Simulation summary

When Pb₃SSe₂ [P1̄] is calculated with r2SCAN meta-GGA, the calculated widest gap near the Fermi level is 0.675 eV and the calculated gap between filled and empty levels is 0.675 eV.
When a Hf_Cd center in wurtz-stannite Ag₂CdSiS₄ (sublattice concentration 1/4) is calculated with DD-r2SCANH, the calculated widest gap near the Fermi level is 2.363 eV and the calculated gap between filled and empty levels is 0.510 eV. In the lab, undoped Ag2CdSiS4 (Pmn21) shows a band gap of 2.56 eV (powder, diffuse reflectance).
We ran MN15 on a V_O⁰ center (site 3 of 8) in Na₂Te₃Mo₃O₁₆ [C2] (24-atom supercell) (remark: doubtful: a hybrid seldom loses a moment, so this one has probably kept a false state from its start) and found that its calculated widest gap near the Fermi level is 4.465 eV, its calculated gap between filled and empty levels is 4.465 eV, its net spin moment of the cell is 0.000 μB and its largest spin moment on one atom is 0.847 μB. Experiment gives undoped Na2Te3Mo3O16 (C2) a band gap of 2.95 eV.
When orthorhombic BeSiN₂ is calculated with HSE06 hybrid DFT, the calculated widest gap near the Fermi level is 6.491 eV and the calculated gap between filled and empty levels is 6.491 eV.
When a Te_Se center in lithium indium selenide LiInSe₂ [I4₁/amd] (sublattice concentration 1/16) is calculated with HSE06 hybrid DFT, the calculated widest gap near the Fermi level is 0.913 eV and the calculated gap between filled and empty levels is 0.913 eV. Measurements on undoped LiInSe2 (Pna21) find a band gap of 2.85 eV.
When a Bi_Te center (next to 2 Cd and 2 Mg) in magnesium cadmium telluride Mg₃CdTe₄ [P4̄m2] (sublattice concentration 1/16) is calculated with HSEsol (remark: doubtful), the calculated widest gap near the Fermi level is 1.448 eV, the net spin moment of the cell is 1 μB and the largest spin moment on one atom is 0.327 μB. As measured, Mg3CdTe4 (alloy, F-43m) has a band gap of 2.8 eV (film).
We ran DD-r2SCANH on Mg2Zn3Te5 [I-4m2] and found that its calculated widest gap near the Fermi level is 2.873 eV and its calculated gap between filled and empty levels is 2.873 eV.
We ran DD-RSH-CAM on the beryllium cadmium selenide BeCd₄Se₅ [I4̄] and found that its calculated widest gap near the Fermi level is 2.319 eV and its calculated gap between filled and empty levels is 2.319 eV.
We ran WC on Pd substituting for Ta in Ba2BiTaO6 [R-3] (1 in 4) (remark: doubtful) and found that its calculated widest gap near the Fermi level is 0.267 eV. In the lab, Ba2BiTaO6 (R-3) shows a band gap of 3.2 eV (film, 40 nm, optical absorption).
When an Arᵢ⁰ center in sodium copper zirconium fluoride NaCuZr₂F₁₁ [P1̄] (30-atom supercell) is calculated with r2SCAN0 (remark: doubtful), the calculated widest gap near the Fermi level is 6.629 eV.
When the yttrium scandium aluminum nitride YScAlN₃ [P3m1] is calculated with HSE06 hybrid DFT, the calculated widest gap near the Fermi level is 1.034 eV and the calculated gap between filled and empty levels is 1.034 eV.
We ran HSE06 hybrid DFT on a sheet of Sc2O2ClBr and found that its calculated widest gap near the Fermi level is 4.815 eV and its calculated gap between filled and empty levels is 4.815 eV.
We ran HSE06 hybrid DFT on ullmannite-type IrSbSe [P213] and found that its calculated widest gap near the Fermi level is 1.957 eV and its calculated gap between filled and empty levels is 1.957 eV.
When a Sc_Cr⁰ center in rubidium scandium chromium oxide RbScCr₂O₈ [C2/m] (36-atom supercell) is calculated with DD-RSH-CAM, the calculated widest gap near the Fermi level is 5.395 eV, the calculated gap between filled and empty levels is 5.395 eV, the net spin moment of the cell is 1 μB and the largest spin moment on one atom is 0.397 μB.
We ran r2SCAN meta-GGA on a P_N center (next to 2 Al, 1 Ga and 3 Sc) in scandium gallium aluminum nitride Sc₂Ga₃AlN₆ [C2/m] (sublattice concentration 1/18) and found that its calculated widest gap near the Fermi level is 1.764 eV and its calculated gap between filled and empty levels is 1.764 eV.
When a V_Al⁰ center (site 3 of 5) in scandium aluminum nitride ScAl₅N₆ [P3m1] (48-atom supercell) is calculated with HSE06 hybrid DFT, the calculated widest gap near the Fermi level is 1.354 eV, the calculated gap between filled and empty levels is 1.354 eV, the net spin moment of the cell is 3 μB and the largest spin moment on one atom is 0.641 μB.
When a C_N center (site 4 of 8) in yttrium scandium nitride Y₃Sc₅N₈ [Cm] (sublattice concentration 1/16) is calculated with HSE06 hybrid DFT, the calculated widest gap near the Fermi level is 0.509 eV and the calculated gap between filled and empty levels is 0.000 eV.
We ran DSH on the lead chloride PbCl₂ [Fm3̄m] and found that its calculated widest gap near the Fermi level is 5.204 eV and its calculated gap between filled and empty levels is 5.204 eV. In the lab, PbCl2 (Pnma) shows a band gap of 4.86 eV (probably a direct gap, at an unstated temperature, from optical spectra, on microcrystals embedded in NaCl).
We ran DD-PBE0+SOC on Ga substituting for Al in MnAlSi [Pnma] (1 in 8) and found that its calculated widest gap near the Fermi level is 0.872 eV and its calculated gap between filled and empty levels is 0.872 eV.
When the magnesium zirconium tantalum oxide MgZrTa₂O₈ [P2] is calculated with HISS, the calculated widest gap near the Fermi level is 6.336 eV and the calculated gap between filled and empty levels is 6.336 eV.
We ran HSE06 hybrid DFT on a Ce_Zr center in zircon-type ZrSiO₄ (sublattice concentration 1/6) and found that its calculated widest gap near the Fermi level is 3.935 eV and its calculated gap between filled and empty levels is 3.935 eV. Experiment gives undoped ZrSiO4 (I41/amd) a band gap of 7.1 eV (estimate from synchrotron-excited luminescence spectra).
When ScGa3Al3N7 [Cm] is calculated with DD-RSH-CAM, the calculated widest gap near the Fermi level is 4.618 eV and the calculated gap between filled and empty levels is 4.618 eV.
When a neutral O vacancy (site 1 of 2) in TlMo2O2Cl7 [P-1] (24-atom cell) is calculated with TM (remark: doubtful: the moment doesn't fit the electron count, so bands are partly filled on this k-mesh), the calculated widest gap near the Fermi level is 0.958 eV and the calculated gap between filled and empty levels is 0.000 eV.
We ran r2SCAN+rVV10 on a Bi_Sn center in Li₂SnGeS₄ [Cm] (sublattice concentration 1/4) and found that its calculated widest gap near the Fermi level is 1.254 eV and its calculated gap between filled and empty levels is 0.000 eV.